First-principles data

Calculations on EuSnSeTe [R-3m] with PET-OMat-S (machine-learned potential) yield a V/N of 31.7 Å^3/atom.
With GGA-PBEsol, we obtain for VAu [Pmma] a polycrystalline shear wave velocity of 2.152 km/s and a ΘD (elastic) of 293.7 K.
Calculations on Sc6AlGaSi4 [C2/m] with r²SCAN+SOC yield a mean density of states in a window of roughly ±0.4 eV centred on EF of 0.507 states/eV per atom.
With HSE12, we obtain for GeSiC [Imm2] ([100] axis strained by +3%, remaining dimensions unchanged) a strain-induced change in total energy of 12.22 meV/atom and a σ_uniaxial (tensile > 0) of 8.981 GPa.
With HSE06 hybrid DFT, we obtain for LaLuCu2O2Se2 [P4mm] (-1.6% uniaxial strain along [100]) a calculated direct band gap of 2.124 eV.
Calculations on rutile iridium(IV) oxide (+1.5% uniaxial deformation along [001]) with HSEsol+SOC yield a mean density of states in a window of roughly ±0.2 eV centred on EF of 0.259 states/eV per atom.
With HSE06 hybrid DFT, we obtain for ZrAgZnIn [Cmm2] a mean density of states in a window of roughly ±0.4 eV centred on EF of 0.377 states/eV per atom.
With r2SCAN meta-GGA, we obtain for Li2TlPBr6 [R-3] a lowest zone-centre optic mode frequency (negative when imaginary) of 28.28 cm^-1.
With TM, we obtain for MoCuAl2 [P4/mmm] a mean density of states in a window of roughly ±0.2 eV centred on EF of 0.478 states/eV per atom, a mean Fermi velocity ⟨vF⟩ of 4.047 10⁵ m/s, a spin polarization around the Fermi energy of 27.44 % and a largest local magnetic moment (spin contribution) of 0.411 Bohr magnetons.
Calculations on SrPdAuGe2 [F222] with r2SCAN meta-GGA yield a mean density of states in a window of roughly ±0.4 eV centred on EF of 0.425 states/eV per atom and a maximum zone-centre vibrational frequency of the computational cell of 203.9 cm^-1.
With HISS+SOC, we obtain for Ru5Ni [P-6m2] a mean density of states in a window of roughly ±0.2 eV centred on EF of 0.663 states/eV per atom.
Calculations on CsLi2TeI [I4mm] with PET-OMAD-S (machine-learned potential) yield a lowest zone-centre optic mode frequency (negative when imaginary) of 46.53 cm^-1.
Experimentally, InSe (P-6m2) at ambient pressure has a band gap of 1.31 eV (4 K, near-band-edge photoluminescence peak). With HSE06+D3(BJ), we obtain for ε-indium(II) selenide (at a pressure of 4 GPa) a calculated direct band gap of 1.313 eV.
With HSE06 hybrid DFT, we obtain for CaCsSCl [R3m] (keeping the CaTlSCl lattice) a calculated VBM–CBM gap of 4.07 eV.
With HSE06 hybrid DFT, we obtain for Zr2VWCo2Si4 [C222] (remark: doubtful) an enthalpy of formation of -0.53 eV atom⁻¹.
Calculations on ordered Sn0.125Si0.875 [Cm] with HSE06 hybrid DFT yield a calculated direct band gap of 1.088 eV.